[SG4] Sr2CoGe (space group R3m), +1% uniaxial strain along [0001]: volume = 30.2 Å3/atom
[DFT-PBEsol] SnSe (space group P-6m2): volume = 26.0 Å3/atom [experiment: SnSe (Fm-3m): volume = 27.27 Å³/atom (diffraction)]
[PBEsol+SOC] Fe7Co2 (space group P-3m1), +1.5% biaxial strain in the (0001) plane: mean density of states in a window of roughly ±0.2 eV centred on EF = 0.628 states/eV per atom, max. atomic spin moment ms = 2.564 μB, magnitude of the largest atomic orbital magnetic moment = 0.078 μB
[r2SCAN+rVV10] ordered Cd0.75Hg0.25S0.5Se0.5 (space group R3m) (remark: doubtful: it includes the strain energy of another functional's geometry): formation energy from the elements = -0.61 eV atom⁻¹
[DFT-PBEsol] ordered Zn0.5Hg0.5S0.5Se0.5 (space group P3m1), -1.5% biaxial strain in the (10-10) plane (remark: doubtful: the gap is so narrow that the bands may be inverted): electron effective mass m* = 0.04 m₀
[PET-MAD-S 1.6 (machine-learned potential)] ordered ZnTe0.5S0.25Se0.25 (space group Cm): modulus of rigidity (Hill average) = 27.06 GPa, VRH-averaged elastic modulus E = 69.77 GPa, polycrystalline Poisson's ratio ν (Hill average) = 0.289, longitudinal wave velocity of the polycrystalline aggregate = 4.163 km/s, speed of sound (shear waves, polycrystal) = 2.266 km/s, θD from the mean sound velocity = 258.3 K
[DFT-HSE06] ordered In0.5Ga0.5As0.25Sb0.75 (space group R-3m), -2.25% uniaxial strain along [0001], other dimensions held: calculated bandgap = 0.00 eV
[PET-OMat-S (machine-learned potential)] MnGaAl3 (space group Imma), +1.5% biaxial strain in the (001) plane: volume = 16.0 Å3/atom
[BEEF-vdW] ZrTi2S (space group Cmcm): formation energy from the elements = -0.87 eV atom⁻¹
[SevenNet-0 (machine-learned potential)] Hf5Ga3 (space group P63/mcm), -0.8% biaxial strain in the (0001) plane: strain energy = 1.341 meV per atom, mean in-plane stress σ∥ (positive = tensile) = -1.409 GPa
[DFT-r2SCAN] Hf2MnSe4 (space group C2/m): crystallographic density Dx = 7.928 g/cc, nearest-neighbor distance averaged over all atoms = 2.662 Å, a-axis length = 14.17 Å, unit cell dimension b = 3.731 Å, cell length c = 6.471 Å, conventional-cell β = 117.0 degrees
[DFT-HSE06] RbInI4O12 (space group C2): average distance from the In site to its 4 nearest neighbors = 2.155 Å
[DFT-PBEsol] ordered Sn0.625Ge0.375O (space group I4mm), on the lattice of Pb5Ge3O8: onset energy of strong light absorption (abs. coeff. 10/μm) = 2.365 eV, reflectivity at 589 nm = 30.89 %, 589 nm refractive index = 3.492, optical extinction coefficient at a wavelength of 589 nm = 0.178, 193 nm refractive index = 1.746, optical extinction coefficient at a wavelength of 193 nm = 1.258
[DFT-r2SCAN] ordered Mg0.5Zn0.5PbP2O8 (space group C2/m): crystallographic density Dx = 5.123 g/cc, nearest-neighbor distance averaged over all atoms = 1.613 Å, a-axis length = 15.47 Å, unit cell dimension b = 5.342 Å, cell length c = 7.997 Å, conventional-cell β = 119.8 degrees
[BLYP] Pb3SeTe2 (space group P-3m1): volume = 36.4 Å3/atom
[r2SCAN0] orthorhombic Bi2Se3 (space group Pnma), -1.5% uniaxial strain along [010]: calculated minimum direct band gap = 2.392 eV [experiment: unstrained Bi2Se3 (rhombohedral alpha, R-3m): band gap = 0.35 eV]
[DFT-PBEsol] Pb3Cu2O5 (space group Immm): volume = 14.3 Å3/atom
[DFT-r2SCAN] CrCu2ZnN (space group P4/mmm) (remark: doubtful): volume = 11.9 Å3/atom
[DFT-PBEsol] Ru5Rh3 (space group Im-3m), on the lattice of Ru5Co3: mean density of states in a window of roughly ±0.2 eV centred on EF = 1.763 states/eV per atom, spin polarization around the Fermi energy = -2.72 %, max. atomic spin moment ms = 0.191 μB
[DFT-r2SCAN] IrAsTe (space group Pca21), -2.25% uniaxial strain along [010] (remark: doubtful): harmonic mean of the directional hole effective masses = 0.338 m₀
[PBEsol+D3(BJ)-ATM] VZnGa (space group P63/mmc), at 3 GPa: mean density of states in a window of roughly ±0.2 eV centred on EF = 0.605 states/eV per atom, spin polarization around the Fermi energy = 41.40 %, max. atomic spin moment ms = 0.899 μB, MAE (positive for easy axis) = -0.066 meV per atom, MAE per unit volume (positive for easy-axis anisotropy) = -0.804 MJ/m³, mL (most magnetic element) = -0.014 μB
[GFN1-xTB (tight binding)] HgPb3Se2Te2 (space group Cmmm), -2.4% biaxial strain in the (010) plane: strain energy = 26.55 meV per atom, mean in-plane stress σ∥ (positive = tensile) = -6.869 GPa
[MACE-MPA-0 (machine-learned potential)] Sr2TeSe2 (space group I4/mmm): volume = 31.4 Å3/atom
[r2SCAN+D3(BJ)] VSn2Se6 (space group C2/m): formation energy from the elements = -0.51 eV atom⁻¹